Simulation summary

SevenNet-l3i5 (machine-learned potential) run on PbHgSTe [I-4m2] finished: formation enthalpy = -0.19 eV/atom
HSE06 run on Ti3Nb3Pt2 [R32] finished: density of electronic states g(E) within roughly 0.2 eV on either side of the Fermi level = 0.377 states/eV per atom
r2SCAN run on SnGe4Se5 [C2/m], uniaxial [100] strain of +1% finished: distance from Se to its farthest first-shell neighbor = 2.964 angstrom, ⟨ε⊥⟩ = -0.277 %
vdW-DF-cx run on CdZn5 [P-62m] finished: calculated energy band gap = 0.00 eV
PBEsol run on BaNaBiTe3 [P21/m] finished: formation enthalpy = -0.87 eV/atom
PBEsol run on Al7PBi2Sb4 [R3m] finished: atomic volume = 28.7 Å^3/atom
r2SCAN run on AlPO2Se2 [P1] finished: electron band mass = 0.86 m0
PBEsol run on Fe2Co3Pt [P-3m1], uniaxial [0001] strain of -1.2% finished: atomic volume = 11.5 Å^3/atom
r2SCAN run on Nb5Mn4Ru [P4/mmm], under biaxial strain of +2% in the (001) plane finished: lattice strain perpendicular to the (001) planes = -1.217 %
HSE06 run on Mg2PdAl [P6_3/mmc] finished: C33 = 114.4 GPa, C44 = 51.75 GPa, polycrystalline Poisson's ratio ν (Hill average) = 0.268, longitudinal sound velocity vl (polycrystalline) = 5.726 km/s, transverse acoustic velocity vT in polycrystalline form = 3.223 km/s, θD^el = 407.2 K
HSE06 run on Y5Ti3N8 [R-3m], +1.6% uniaxial strain along [1-100] finished: atomic volume = 12.4 Å^3/atom
r2SCAN run on LiCaFeO3 [C2] finished: atomic volume = 11.1 Å^3/atom
r2SCAN+D4 run on Sr2CuO2I [R-3m] finished: calculated energy band gap = 2.81 eV
PBEsol run on Cu2SiTe3 [Cc] finished: atomic volume = 25.4 Å^3/atom
PBEsol run on InAl6P7 [R3m], uniaxial [11-20] strain of -2% finished: electron band mass = 0.33 m0
PBEsol run on H4NiNBr3 [P6_3] (remark: doubtful) finished: electron band mass = 2.78 m0
MS0 run on NiFe3O6 [Cmmm], uniaxial [001] strain of -1.5% finished: density of electronic states g(E) within roughly 0.2 eV on either side of the Fermi level = 0.163 states/eV per atom, spin polarization P close to the Fermi level = -22.23 %, max. atomic spin moment ms = 4.016 μ_B
BEEF-vdW run on AgPtB [P-3m1] (remark: doubtful: the cells may differ in a second way, such as a distortion that only some of them made, so their differences needn't come from the stated change) finished: density of electronic states g(E) within roughly 0.4 eV on either side of the Fermi level = 0.392 states/eV per atom
GLLB-SC run on γ-TeO2 [P2_12_12_1], +6.75% shear deformation between [010] and [100] finished: electron band mass = 0.77 m0
PBEsol run on ScNi5In2 [I4/mmm] finished: formation enthalpy = -0.21 eV/atom
r2SCAN run on Ba3NiRu2Ir3As6 [F222] finished: length of lattice vector a = 5.818 angstrom, b-axis length = 12.76 angstrom, length of lattice vector c = 17.25 angstrom, mass density = 8.810 g/cc, average nearest-neighbor distance ⟨dNN⟩ = 2.621 angstrom, minimum first-shell distance around Ir = 2.419 angstrom
PET-MAD-S 1.6 (machine-learned potential) run on BaGa2Se4 [Cccm], under biaxial strain of +1.5% in the (010) plane finished: atomic volume = 29.9 Å^3/atom
PBEsol run on U3Si [I4/mmm] finished: formation enthalpy = -0.24 eV/atom [lab value: U3Si (I4/mcm): formation enthalpy = -100 kJ/mol, or -0.27 eV/atom (fluorine bomb calorimetry)]
PBEsol run on Ca2Pt2Ga [Immm] finished: atomic volume = 20.7 Å^3/atom
LDA run on Mo3Co4Ni5 [P4/mmm], uniaxial [110] strain of -1.5% finished: density of electronic states g(E) within roughly 0.4 eV on either side of the Fermi level = 1.281 states/eV per atom
PBEsol run on ZrPd2Sb [P6_3/mmc], at the lattice parameters of ZrNi2Sb finished: bulk modulus B0 = 324 GPa
HSE06 run on Cd3Zn2Se3Te2 [R3m] finished: calculated energy band gap = 0.00 eV
HSE06 run on Na2MgSnSSe3 [Cm] finished: electron band mass = 0.28 m0
PBEsol run on HfSc3Zn8 [P3m1] finished: calculated energy band gap = 0.00 eV
MACE-MPA-0 (machine-learned potential) run on MnAgGa2 [P4/mmm] finished: bulk modulus B0 = 84 GPa
PET-OMat-S (machine-learned potential) run on InAl2NP2 [P3m1] finished: C44 = 33.06 GPa, polycrystalline Poisson's ratio ν (Hill average) = 0.336, Vickers hardness predicted by an empirical model = 4.647 GPa, longitudinal sound velocity vl (polycrystalline) = 5.886 km/s, transverse acoustic velocity vT in polycrystalline form = 2.926 km/s, θD^el = 367.4 K
WC run on BaGe5 [P6/mmm] (remark: doubtful) finished: density of electronic states g(E) within roughly 0.2 eV on either side of the Fermi level = 0.324 states/eV per atom